Simulation summary

Crystal & Space group & Case & Method & Remark & Result & measured \\
\hline
CdSc$_{2}$SnO$_{6}$ & R3 & uniaxial strain ∥ [0001]: -0.5% & HSE06 & - & strong-absorption onset (α = 10 μm⁻¹) 5.298 eV; optical reflectivity at a wavelength of 589 nm 11.22 %; refractive index at a wavelength of 589 nm 2.007; optical extinction coefficient at a wavelength of 589 nm 0.000; refractive index at a wavelength of 193 nm 2.607; optical extinction coefficient at a wavelength of 193 nm 0.511 & - \\
Ca2Li2STeF2 & P4mm & - & HSE06+BSE & - & median optical transition energy E$_{med}$ 5.736 eV & - \\
CdSn$_{5}$O$_{6}$ & - & two-dimensional structure, in-plane ε$_{xx}$ = ε$_{yy}$ = -0.8% & LDA & - & theoretical VBM–CBM gap 1.38 eV & - \\
Ni3Al5 & C2/m & -1.5% biaxial strain in the (001) plane & r2SCAN & - & average volume per atom 12.7 A^3/atom & - \\
ScFeC2 & Amm2 & +0.8% biaxial strain in the (001) plane & PBEsol+DMFT & - & largest persistent d-electron local moment in the paramagnet 0.516 μB; max. instantaneous d moment 1.790 μB; m*/m$_{band}$ 1.523 & - \\
CaAl$_{2}$As$_{2}$ & R$\bar{3}$m & - & SCAN & - & direction-averaged hole mass m$_{h}$ (harmonic mean) 0.196 m_e & - \\
HfOCl$_{2}$ & R3m & P = 0.5 GPa & HSE06+D3 & - & lattice parameter a 3.527 Å; unit-cell parameter c 20.36 Å; crystallographic density D$_{x}$ 6.027 g/cc; ⟨d$_{NN}$⟩ 2.395 Å; mean distance d$_{avg}$ of the 6 nearest atoms from the Cl site 2.755 Å & - \\
Zr$_{5}$Ge & P$\bar{6}$2m & - & OFR2 & doubtful: it includes the strain energy of another functional's geometry & ΔH$_{f}$ -0.18 eV per atom & - \\
ordered CdS$_{0.25}$Se$_{0.5}$Te$_{0.25}$ & I$\bar{4}$2m & - & AM05 & - & C$_{13}$ 46.75 GPa; C$_{33}$ 62.52 GPa; C$_{44}$ 21.82 GPa; Poisson's ratio from the Hill-averaged bulk and shear moduli 0.372; longitudinal wave velocity of the polycrystalline aggregate 3.589 km/s; polycrystalline shear wave velocity 1.622 km/s & - \\
Bi3O4Cl & P4/mmm & on the lattice of Bi3O4Br & r2SCAN & - & C$_{33}$ 69.74 GPa; C$_{44}$ 10.00 GPa; Poisson's ratio from the Hill-averaged bulk and shear moduli 0.310 & - \\
Fe$_{6}$GaGe & P$\bar{6}$m2 & (0001) in-plane biaxial strain of -2% & r2SCAN & - & magnetization M 1.83 μB/atom & - \\
wolframite-type magnesium tungsten oxide & P2/c & uniaxial strain ∥ [010]: -1.5% & r2SCAN & - & average volume per atom 10.9 A^3/atom & unstrained MgWO4 (P2/c): volume = 11.00 Å³/atom (diffraction) \\
mercuric selenide & I4/mmm & - & PBEsol & - & average volume per atom 23.0 A^3/atom & HgSe (F-43m): volume = 28.15 Å³/atom (diffraction) \\
PdBiSn & R3m & - & r2SCAN & doubtful & ⟨v$_{F}$⟩ 8.271 10⁵ m/s & - \\
HfTi$_{2}$Te$_{6}$ & P$\bar{3}$1m & (0001) in-plane biaxial strain of +1.2% & r2SCAN+D3(BJ) & - & strain energy 2.377 meV per atom; mean in-plane stress σ$_{∥}$ (positive = tensile) 1.184 GPa & - \\
Nb$_{6}$AgAu$_{3}$ & Amm2 & - & PBEsol & - & B$_{0}$ 188 GPa & - \\